Simulation summary

mBJ gives Rb3Ca2Cl7 (I4/mmm) (remark: doubtful) a harmonic mean of the directional hole effective masses of 3.362 mₑ.

PBEsol gives Ni2AgInSb (P3m1) a formation energy per atom of -0.1 eV/atom.

rev-vdW-DF2 predicts that monoclinic Sn₃SO₆ (P2₁/m) has a mean first-shell distance at the Sn site of 2.257 angstrom.

LDA gives rhombohedral Cr₂CO (R3̄m) (cell parameters taken from V₂CO) a density of states within about 0.2 eV of the Fermi energy of 1.218 states/eV per atom, an average electron speed at the Fermi level of 1.948 10⁵ m/s, a spin polarization near the Fermi level of 48.31 % and a largest local spin magnetic moment μ_spin of 0.949 Bohr magnetons.

rSCAN gives monoclinic yttrium scandium aluminum nitride Y₃Sc₂AlN₆ (Cm) (remark: doubtful: it includes the strain energy of another functional's geometry) a formation energy per atom of -1.9 eV/atom.

PBEsol predicts that HgPb2Sn (Cm) (at 3 GPa) has a distance from Pb to its farthest first-shell neighbor of 3.473 angstrom and a ΔV/V of -5.183 %.

PBEsol gives V3Se4 (C2/m) (spins ferromagnetic) a mean atomic volume of 17 Å^3/atom. Measurements on V3Se4 (C2/m) find a volume of 18.24 Å³/atom (diffraction).

r²SCAN predicts that CaZrO3 (I4/mcm) (remark: doubtful: it includes the strain energy of another functional's geometry) has a formation energy per atom of -3.6 eV/atom. Measurements on CaZrO3 (perovskite, Pnma) find a formation enthalpy of -1766.9 kJ/mol (298.15 K).

PBE0 predicts that zinc-blende HfC (F4̄3m) (remark: doubtful: the step to a band edge, which was taken from another method's bands, may not hold here) has a calculated VBM–CBM gap of 1.7 eV.

PBEsol predicts that cubic Pd₂SbHg (Fm3̄m) has a bulk elastic modulus of 130 GPa.

MACE-MPA-0 (machine-learned potential) predicts that orthorhombic As₂SiO₅ (Cmc2₁) (remark: doubtful: it relaxed to a cell whose proportions differ from the given one's by over 8%) has a mean atomic volume of 15 Å^3/atom.

PBEsol predicts that monoclinic Mn₂OS (P2₁/m) (-0.8% (100) biaxial strain) has a calculated VBM–CBM gap of 0.0 eV.

PBEsol predicts that Pb2Cd4Se3Te3 (P3m1) has a density of 5.972 g cm⁻³, a mean distance to the closest neighbouring atom of 2.754 angstrom, an a-axis length of 4.474 angstrom, a c of 23.80 angstrom and an average nearest-neighbor distance at the 4-coordinate Pb site of 3.023 angstrom.

LDA gives monoclinic intermetallic Nb₂Mo₄IrPt (Pm) (-1.6% axial strain in the [010] direction) a density of states within about 0.2 eV of the Fermi energy of 1.105 states/eV per atom, a strain energy of 5.585 meV per atom and a tension-positive uniaxial stress of -7.338 GPa.

WC predicts that hexagonal La₂Ru₆SiGe₃ (P6̄m2) (-3.6% (0001) biaxial strain) has a density of states within about 0.4 eV of the Fermi energy of 0.919 states/eV per atom.

LAK predicts that hexagonal titanium aluminum carbide Ti₂Al₃C₄ (P6₃/mmc) has a calculated VBM–CBM gap of 0.0 eV.

MACE-MPA-0 (machine-learned potential) gives orthorhombic intermetallic MoAg (Cmmm) a mean atomic volume of 17 Å^3/atom.

PBE predicts that monoclinic Sr₂InSbN₄ (C2/m) has a harmonic mean of the directional hole effective masses of 0.750 mₑ.

PBEsol predicts that cubic barium lead oxide Ba₃PbO (Pm3̄m) (cell parameters taken from Sr₃PbO) has a density of states within about 0.2 eV of the Fermi energy of 0.227 states/eV per atom, a G_Hill of 40.47 GPa, a Young's modulus (Voigt–Reuss–Hill average) of 104.6 GPa, a C11 of 156.5 GPa, a C12 of 47.88 GPa and a C44 of 33.18 GPa.

PBEsol predicts that hexagonal lanthanum praseodymium chloride LaPrCl₆ (P6̄) (+0.8% (0001) biaxial strain) has a largest local spin magnetic moment μ_spin of 1.914 Bohr magnetons, a strain energy of 0.296 meV per atom and an average in-plane stress (σxx + σyy)/2 (tensile > 0) of 0.340 GPa.

PBE+D2 predicts that hexagonal yttrium cobalt silicide YCo₄Si (P6̄m2) has a magnetic moment of 0.7 μB/atom. In the lab, YCo4Si (alloy, P6/mmm) shows a saturation moment per atom of 0.4491 μB (5 K, SQUID saturation magnetisation).

r²SCAN gives cubic K₂SbNbO₆ (Fm3̄m) (remark: doubtful) a harmonic mean of the directional hole effective masses of 1.411 mₑ.

PBEsol predicts that orthorhombic Ba₂InSbS₅ (Cmc2₁) has a formation energy per atom of -1.3 eV/atom.

r²SCAN gives ZrBeSi (P63/mmc) (+1.5% biaxial strain in the (10-10) plane) a strain energy of 6.169 meV per atom and an average in-plane stress (σxx + σyy)/2 (tensile > 0) of 4.525 GPa.

PBE0@PBE predicts that a two-dimensional crystal of ordered MoS₀.₅Se₁.₅ (ε_biax = +0.75% in plane) has a calculated VBM–CBM gap of 2.6 eV.

Stillinger-Weber (force field) gives rhombohedral ordered HgS₀.₂Te₀.₈ (R3m) a mean atomic volume of 32 Å^3/atom.

PBE gives L12 AuCu₃ a density of states within about 0.2 eV of the Fermi energy of 0.313 states/eV per atom and an average electron speed at the Fermi level of 8.536 10⁵ m/s.

PBEsol gives B2 CoAl a νH of 0.249, a polycrystalline longitudinal sound velocity of 7.481 km/s, a shear sound speed (polycrystalline) of 4.325 km/s and a Debye temperature from elastic wave velocities of 636.4 K. In experiments on CoAl (Pm-3m), the Debye temperature is 630 K (calorimetric, adiabatic low-temperature calorimetry).

PBEsol gives sidorenkite (Na₃MnCPO₇) a minimum first-shell coordination distance d_min of Mn of 2.072 angstrom and a distance from Mn to its farthest first-shell neighbor of 2.370 angstrom.

PET-OMAD-S (machine-learned potential) gives NiSi2 (Fm-3m) a mean atomic volume of 13 Å^3/atom. Experiment gives it a volume of 13.17 Å³/atom (diffraction).

LDA gives a two-dimensional crystal of Pt₃SSe₅ (remark: doubtful) an EA of 4.8 eV.

PBEsol predicts that Sr2InTaO6 (I4/m) has a calculated VBM–CBM gap of 4.2 eV. Experiment gives Sr2InTaO6 (P21/c) a band gap of 3.84 eV (powder, diffuse reflectance).